TiO2 (P42/nmc, #137) by DFT (PBE) (remark: doubtful) => reciprocal of the direction-averaged inverse hole effective mass 1.248 m₀; vs expt.: TiO2 (anatase, I41/amd): hole mass = 0.8 m_e (298 K)
CuTi (P-6m2, #187), biaxially strained by -1.6% in the (0001) plane by EAM (force field) (remark: doubtful: it relaxed to a cell whose proportions differ from the given one's by over 8%; without LO-TO splitting) => highest phonon wavenumber at q = 0 (without LO–TO splitting) 284 cm^-1
Ga3InB2N6 (P3m1, #156) by DFT (PBEsol) => computed direct gap E_g,dir 0.848 eV
Ti3V3GeSi2 (P-62m) by WC => magnetic moment 0.15 μ_B/atom
Ge2SbAsS5 (P3m1, #156) by DFT (LDA) => computed direct gap E_g,dir 0.452 eV
Bi2Al4O9 (Pbam) by DFT (PBE) (remark: doubtful) => reciprocal of the direction-averaged inverse hole effective mass 2.124 m₀
ZnHgTe2 (P3m1, #156), keeping the CdZnTe2 lattice by DFT (PBEsol) => softest optical mode frequency at q = 0 (negative if unstable) 24.09 cm^-1
Mg2AsBr (R3m) by DFT (r2SCAN) => volume per atom 28.7 Å³ per atom
NbTaLi2O6 (R3, #146) by DFT (LDA) => volume per atom 10.2 Å³ per atom
Pb3Si (P3m1, #156) by DFT (PBEsol) (remark: doubtful) => average v_F 4.979 10⁵ m/s
KLuS2 (R-3m), at 2 GPa by DFT (r2SCAN) => computed band gap 2.61 eV; vs expt.: KLuS2 (R-3m): optical gap = 4.03 eV (at room temperature, by photoluminescence excitation, on Eu-doped single-crystalline platelets)
2H-SiC (P63mc), started as wurtzite by DFT (PBE) (remark: doubtful: it includes the strain energy of another functional's geometry) => formation energy from the elements -0.24 eV/atom; vs expt.: SiC (cubic, beta, F-43m): formation enthalpy = -65.3 kJ/mol (298.15 K)
AgCd2Sr (P4/mmm, #123) by PET-OMat-S (machine-learned potential) => stiffness matrix element C44 20.61 GPa, Poisson's ratio from the Hill-averaged bulk and shear moduli 0.255
Hf5P5O2 (C2/m, #12) by DFT (PBEsol) => volume per atom 16.0 Å³ per atom
MgSn2Cd3O6 (P4mm, #99), pressure: 1.5 GPa by rVV10 => volume per atom 16.0 Å³ per atom
Zn5Cd2MnO8 (P3m1, #156) by SevenNet-0 (machine-learned potential) => volume per atom 13.7 Å³ per atom
BiVLi2O6 (R3, #146) by PET-OMAD-S+D3(BJ) (machine-learned potential) => softest optical mode frequency at q = 0 (negative if unstable) 138.1 cm^-1
TiZr2HfO8 (Pm, #6), uniaxial [100] strain of +3.6% by DFT (PBE) => reciprocal of the direction-averaged inverse hole effective mass 2.811 m₀, strain-induced change in total energy 4.873 meV/atom, uniaxial normal stress (compression negative) 2.249 GPa
GeTi3C3Sn (P3m1, #156) by rVV10 => formation energy from the elements -0.05 eV/atom
wurtzite HgSe (P63mc) by DFT (LDA) => formation energy from the elements -0.19 eV/atom; vs expt.: HgSe (α, F-43m): formation enthalpy = -60 kJ/mol (298.15 K, third-law evaluation, gas flow vapour pressure)
TiSnBa2O6 (Amm2, #38) by hybrid DFT (HSE06) => computed direct gap E_g,dir 4.183 eV
AlScGaInO6 (Cm, #8), biaxially strained by -1.2% in the (001) plane by DFT (r2SCAN) => reciprocal of the direction-averaged inverse hole effective mass 2.629 m₀
zinc-blende BN by revPBE => CBM effective mass 0.39 m₀
InCuP2Se6, sheet, uniaxial strain ε_xx = -2%, x ∥ shortest lattice vector by DFT (r2SCAN) (remark: doubtful: the cell may not be fully relaxed) => electron affinity χ 4.17 eV